Calculated properties

Compound & Symmetry & System & Method & Remark & Result & measured \\
\hline
tetragonal BaAu$_2$Ga$_2$ & I4/mmm & - & HSE12 & - & bulk elastic modulus 56 GPa & - \\
tetragonal Ga$_2$Se$_2$Te & I4$_1$md & -1% uniaxial strain parallel to [001] & B3PW91 & - & atomic volume 30 Å³/atom & unstrained Ga2Se2Te (I41md): volume = 28.26 Å³/atom (diffraction) \\
BiIn2LaTe6 & Cm & - & BEEF-vdW & - & atomic volume 38 Å³/atom & - \\
orthorhombic Y$_2$Se$_2$Te & Immm & - & LDA & - & bulk elastic modulus 44 GPa & - \\
monoclinic In$_3$GaP$_3$As & Cm & -2.4% (001) biaxial strain & LDA & - & atomic volume 24 Å³/atom & - \\
cubic CaLiScIn & F$\bar{4}$3m & - & optB86b-vdW & - & atomic volume 24 Å³/atom & - \\
Te2As2S & R-3m & - & PET-MAD-S 1.6+D3(BJ) (machine-learned potential) & without LO-TO splitting & highest Γ-point phonon frequency 244 1/cm & - \\
rhombohedral MgHg$_4$Te$_5$ & R3m & - & HSE06 & doubtful: the gap is so narrow that the bands may be inverted & average electron effective mass 0.03 mₑ & - \\
Li2CrOF5 & Cm & - & PBEsol & - & bulk elastic modulus 41 GPa & - \\
hexagonal Co$_3$Si & P6$_3$/mmc & - & r2SCAN & - & lattice parameter along the a axis 4.892 Å; unit-cell edge length c 3.909 Å; crystal density 8.399 g/cc; mean nearest-neighbor separation 2.411 Å; minimum distance from Co to its nearest neighbors 2.410 Å; maximum first-shell Co–neighbour separation r$_{max}$ 2.449 Å & a = 4.98, c = 4.07 Å (powder) \\
KBaSF & P4/nmm & - & PBEsol & - & elastic stiffness c13 26.19 GPa; elastic stiffness c33 55.69 GPa; elastic stiffness c44 13.61 GPa; Poisson's ratio (Hill) 0.314; polycrystalline P-wave velocity 3.838 km/s; v$_t$ (polycrystal) 1.998 km/s & - \\
alpha-Sn & Fd-3m & +1.5% biaxial strain in the (001) plane & r2SCAN & - & atomic volume 36 Å³/atom & unstrained Sn (Fd-3m): volume = 34.19 Å³/atom (diffraction) \\
monoclinic Sr$_4$PN$_3$ & Cm & - & PBEsol & - & bulk elastic modulus 34 GPa & - \\
hexagonal Zr$_3$NiAgCuAl$_3$ & P$\bar{6}$ & - & PET-OMat-S (machine-learned potential) & without LO-TO splitting & highest Γ-point phonon frequency 316 1/cm & - \\
rhombohedral GaB$_3$N$_3$As & R3m & - & PET-OMAD-S (machine-learned potential) & without LO-TO splitting & highest Γ-point phonon frequency 1142 1/cm & - \\
rhombohedral YAgOSe & R$\bar{3}$m & - & r2SCAN & - & orientationally averaged effective hole mass (harmonic average) 0.958 mₑ & - \\
cubic cadmium oxide (CdO) & Fm$\bar{3}$m & -0.75% (110) biaxial strain & rev-vdW-DF2 & - & DOS near E$_F$ (about ±0.2 eV) 0.241 states/eV per atom; average Fermi velocity 2.249 10⁵ m/s; ΔE vs. the undeformed cell 0.896 meV/atom; average in-plane stress (σ$_{xx}$ + σ$_{yy}$)/2 (tensile > 0) -1.449 GPa & - \\
monoclinic LaNbSe$_4$ & P2/c & - & r2SCAN & - & atomic volume 27 Å³/atom & - \\
rhombohedral SnGe & R$\bar{3}$m & at p = 2 GPa & HSE06 & - & DOS near E$_F$ (about ±0.2 eV) 0.101 states/eV per atom & - \\
AuPt2 & P-3m1 & on the lattice of IrPt2 & PBEsol & - & DOS near E$_F$ (about ±0.2 eV) 1.165 states/eV per atom; average Fermi velocity 4.238 10⁵ m/s & - \\
Mo & Im-3m & +1.6% biaxial strain in the (111) plane & r2SCAN & - & ρλ perpendicular to the c-axis 6.400 10⁻¹⁶ Ω m²; ρλ figure of merit for c-axis transport 6.416 10⁻¹⁶ Ω m²; average in-plane stress (σ$_{xx}$ + σ$_{yy}$)/2 (tensile > 0) 6.471 GPa & - \\
Mg2ScSn & P4/mmm & +1.2% biaxial strain in the (001) plane & WC & - & DOS near E$_F$ (about ±0.2 eV) 0.387 states/eV per atom; average Fermi velocity 6.271 10⁵ m/s; ΔE vs. the undeformed cell 2.726 meV/atom; average in-plane stress (σ$_{xx}$ + σ$_{yy}$)/2 (tensile > 0) 1.661 GPa & - \\
orthorhombic Ca$_2$GaSi & Amm2 & - & r2SCAN & - & ΔH$_f$ -0.6 eV/atom & - \\
rhombohedral MgCr$_2$SnO$_6$ & R3 & lattice fixed to that of MnCr$_2$SnO$_6$ & HISS & - & calculated energy gap 5.5 eV & - \\
orthorhombic Ga$_5$AlAs$_4$Sb$_2$ & Pmm2 & - & SCAN+rVV10 & - & average electron effective mass 0.04 mₑ & - \\
Zr2Ir3In2 & R-3m & - & LDA & - & DOS near E$_F$ (about ±0.2 eV) 0.337 states/eV per atom & - \\
rhombohedral CdPb$_2$As$_2$ & R$\bar{3}$m & - & rVV10 & without LO-TO splitting & highest Γ-point phonon frequency 149 1/cm & - \\
YCuPdIn & F-43m & on the lattice of YPtPdIn & PET-OMat-S (machine-learned potential) & - & minimum optical phonon frequency ω$_{min}$ at the Γ point (imaginary modes negative) 54.13 1/cm & - \\
tetragonal FeRh$_2$In & P4/mmm & at p = 12 GPa & r²SCAN+SOC & - & magnetic moment 1.1 μB per atom & - \\
YCo2BSi & I4mm & on the lattice of ScCo2BSi & r2SCAN & - & resistivity ρ at 300 K 9 micro-ohm cm & - \\
orthorhombic Ta$_6$Cr$_2$MoCo$_3$ & Immm & - & r2SCAN & - & crystal density 13.62 g/cc; mean nearest-neighbor separation 2.658 Å; lattice parameter along the a axis 4.380 Å; lattice parameter b 6.197 Å; unit-cell edge length c 13.14 Å; mean bond length between the Mo site and its 8 nearest neighbours 2.710 Å & - \\
LaLiSTe & R-3m & - & PBEsol & - & orientationally averaged effective hole mass (harmonic average) 0.867 mₑ; G$_H$ 20.11 GPa; modulus of elasticity (Hill average) 52.52 GPa; elastic stiffness c11 73.27 GPa; elastic stiffness c12 38.30 GPa & - \\